According to r2SCAN meta-GGA, rhombohedral Ba₂Pt (R-3m) has a volume of 45.8 Å³ per atom.
At the r2SCAN meta-GGA level, orthorhombic Sc₂Hf₂Pd₉Pt₃ (Fmm2) shows a volume of 15.8 Å³ per atom.
According to r2SCAN meta-GGA, cubic SiN₂ (Pa-3) (-1.2% uniaxial deformation along [001]) has a volume of 7.2 Å³ per atom.
According to r2SCAN meta-GGA, tetragonal Ir₂HgGa (P4/mmm) has a volume of 15.6 Å³ per atom.
According to DFT-LDA, MgAl2GeO6 (P-3m1) (-2.4% biaxial strain in the (0001) plane) has a volume of 10.0 Å³ per atom.
In experiments on unstrained CuNb13O33 (C2/m), the volume is 14.04 Å³/atom (294 K, diffraction). At the HSE06 hybrid DFT level, monoclinic CuNb₁₃O₃₃ (C2/m) (under biaxial strain of +4.5% in the (100) plane) shows a volume of 14.8 Å³ per atom.
At the r2SCAN meta-GGA level, tetragonal Nb₂CoIrSi₂ (P-4m2) shows a volume of 16.0 Å³ per atom.
At the PET-MAD-S 1.6 (machine-learned potential) level, trigonal Zn₆Se₅Te (P-3m1) shows a volume of 19.5 Å³ per atom.
At the r2SCAN meta-GGA level, tetragonal Ir₃NiCu₂ (P4mm) shows a volume of 12.8 Å³ per atom.
According to r2SCAN meta-GGA, monoclinic Zn₂Ge₂PAs₃ (C2) has a volume of 21.9 Å³ per atom.
When unstrained Al4Zr2C5 (R3m) is measured, the volume is 11.86 Å³/atom (diffraction). At the r2SCAN meta-GGA level, rhombohedral Al₄Zr₂C₅ (R-3m) (under biaxial strain of -1.5% in the (10-10) plane) shows a volume of 11.7 Å³ per atom.
According to r2SCAN meta-GGA, Ba3FeRuO8 (R3m) has a volume of 16.0 Å³ per atom.
According to r2SCAN meta-GGA, trigonal Ba₃CoV₂O₉ (P-3m1) has a volume of 12.5 Å³ per atom.
At the DFT (PBEsol) level, monoclinic Ga₄SbAs₃ (Cm) shows a volume of 24.1 Å³ per atom.
At the r2SCAN meta-GGA level, trigonal Ga₃B₃As₄P₂ (P3m1) shows a volume of 17.3 Å³ per atom.
According to r2SCAN meta-GGA, trigonal RuRh (P-3m1) has a volume of 13.7 Å³ per atom.